Simulation summary

DFT (r2SCAN) predicts that the (110) surface of BNbO4 (F-43m) (13.4 Å film) has a valence band maximum below the vacuum level of 6.7 eV.
hybrid DFT (HSE06) predicts that the (11-20) face of Zn2CdSTe2 (#156) (8.5 Å thin film) has a mean nearest-neighbour (NN) spacing of 2.488 angstrom, a separation of the film's two opposite outermost atomic planes of 6.976 angstrom and a minimum interatomic distance of 2.265 angstrom.
DFT (LDA) gives the point defect Ti_Nb in NbCsCl6 (#166) (1 out of 4) (remark: doubtful: it includes the strain energy of another functional's geometry) a ΔE_sub of 0.4 eV.
DFT (PBEsol) predicts that HgCdBeS3 (#156) has a computed minimum direct energy gap of 0.833 eV.
DFT (r2SCAN) predicts that the (11-20) face of ordered In0.75Al0.25N (#166) (8.0 Å thin film) has a work function of 4.5 eV.
DFT (r2SCAN) predicts that the (11-20) face of FeYGe2 (#166) (6.0 Å thin film) (remark: not the ground state) has a density of states within about 0.2 eV of the Fermi energy of 0.441 states/eV per atom, a spin polarization near the Fermi level of -0.45 % and a largest local spin magnetic moment μ_spin of 2.857 μB.
DFT (LDA) predicts that MoV2Se6 (#12) (remark: doubtful) has a density of states within about 0.2 eV of the Fermi energy of 0.398 states/eV per atom.
hybrid DFT (HSE06) predicts that the point defect V_Mg (q = 0) (12-fold site) in Ga2CuMg6 (#189) (27-atom supercell, referenced to the pure elements) (remark: doubtful: it includes the strain energy of another functional's geometry) has an E_form of 1.0 eV.
DFT (PBEsol) predicts that Ra2ZrO4 (I4/mmm) (remark: doubtful) has an average electron effective mass of 0.54 m_e.
PBEsol+SOC predicts that Y substituting for Ta in Ta2O5 (Pmmn) (12.5% Y) (remark: doubtful: the moment doesn't fit the electron count, so bands are partly filled on this k-mesh) has a net spin magnetisation per cell of 1.291 μB, a largest local spin magnetic moment μ_spin of 0.515 μB and a largest magnitude of the atomic orbital moment μ_L of 0.007 μB.
DFT (PBEsol) gives the (010) face of WYN3 (#12) (5.3 Å thin film) an electron affinity χ of 4.6 eV.
PET-OMAD-S (machine-learned potential) predicts that a neutral Au vacancy (4-fold site) in Au4AlP10 (R3m) (30-atom cell, from the pure elements) has an E_form of 1.1 eV.
DFT (r2SCAN) gives the (110) surface of Hf5VRu4 (P4/mmm) (4.5 Å film) (remark: not the ground state; doubtful) a mean nearest-neighbour (NN) spacing of 2.609 angstrom, a separation of the film's two opposite outermost atomic planes of 2.280 angstrom and a minimum interatomic distance of 2.585 angstrom.
DFT (PBEsol) predicts that a (110)-oriented slab of AuPtFe2 (slab thickness of about 8 Å) has a lattice parameter along the a axis of 3.833 angstrom, a lattice parameter b of 7.570 angstrom, a mean nearest-neighbour (NN) spacing of 2.620 angstrom and an out-of-plane distance between the outermost atoms of 6.015 angstrom.
HSE12 predicts that the (11-20) face of Ag2Ba (#191) (9.6 Å thin film) has a work function of 2.8 eV.
DFT (r2SCAN) predicts that Y4AsP2Se (P2/m) has a density of states within about 0.4 eV of the Fermi energy of 0.224 states/eV per atom.
PBEsol+DMFT gives the (11-20) surface of La2PdNiSb2 (P-6m2) (4.5 Å film) a highest long-lived on-site d-electron moment in the paramagnetic (PM) phase of 0.029 μB and a largest equal-time local magnetic moment of any d shell of 0.952 μB.
hybrid DFT (HSE06) predicts that the (10-10) face of Zn2IrY3Mg3 (#189) (6.2 Å thin film) has a work function of 3.0 eV.
DFT (r2SCAN) gives Hg substituting for Zn (site 2 of 2) in Zr4NiZn3 (P4/mmm) (1 in 12) a lattice parameter along the a axis of 3.286 angstrom, a c of 13.38 angstrom, a mean distance between the dopant and its 8 nearest neighbours of 2.948 angstrom and a relative change in mean atomic volume of 1.291 %.
DFT (PBEsol) predicts that RuTi3Sc2Li2O12 (#1) has a net spin moment of 0.1 μ_B/atom.
SCAN+rVV10 gives the point defect V_S (q = 0) (site 1 of 2) in Sn4TiS2Se8 (#156) (45-atom supercell, referenced to the pure elements) (remark: doubtful: it includes the strain energy of another functional's geometry) an E_form of 1.6 eV.
rMS-RPBEl gives the (10-11) surface of FeCu2Al4 (R-3m) (10.5 Å film) a density of states within about 0.2 eV of the Fermi energy of 0.401 states/eV per atom.
DFT (PBEsol) gives the (100) face of Be2RaP2 (#139) (11.3 Å thin film) a computed energy gap of 0.3 eV.
HSE12s gives BiIn (#129) a density of states within about 0.4 eV of the Fermi energy of 0.255 states/eV per atom.
DFT (r2SCAN) predicts that ordered Sn0.2Ge0.8S0.2Se0.8 (#160) has a volume per atom of 24 Å³/atom.
DFT (PBEsol) predicts that the (110) face of ordered W0.5Mo0.5Al (#99) (9.1 Å thin film) has an E_surf of 2.1 J/m^2.
DD-RSH-CAM predicts that the point defect V_Br (q = 0) in NiFrBr3 (#194) (supercell of 30 atoms) has a computed widest DOS gap near the Fermi level E_F of 3.797 eV, a computed HOMO-LUMO energy gap ΔE_HL of 1.900 eV, a net spin magnetisation per cell of 11 μB and a largest local spin magnetic moment μ_spin of 1.833 μB.
hybrid DFT (HSE06) predicts that K substituting for Hf (13-fold site) in Hf3Te2 (I4/mmm) (1 in 15) (remark: doubtful: it includes the strain energy of another functional's geometry) has a ΔE_sub of 2.5 eV.
DFT (PBEsol) gives IrNb (#51) a volume per atom of 16 Å³/atom. Experimentally, IrNb (P4/mmm) has a volume of 15.65 Å³/atom (diffraction).
DSH predicts that Er replacing In in thortveitite-type indium germanate (C2/m, no. 12) (1 out of 6) has a computed widest DOS gap near the Fermi level E_F of 5.588 eV, a computed HOMO-LUMO energy gap ΔE_HL of 5.588 eV, a net spin magnetisation per cell of 3 μB and a largest local spin magnetic moment μ_spin of 2.995 μB. Measurements on undoped In2Ge2O7 (C2/m) find a band gap of 4.43 eV.
HSE12 predicts that ullmannite-type IrSbSe has a computed energy gap of 2.2 eV.
rVV10 predicts that a two-dimensional (2D) nanosheet of Mo2W2NbS10 (#8) (layer count 1) has a density of states within about 0.2 eV of the Fermi energy of 0.289 states/eV per atom.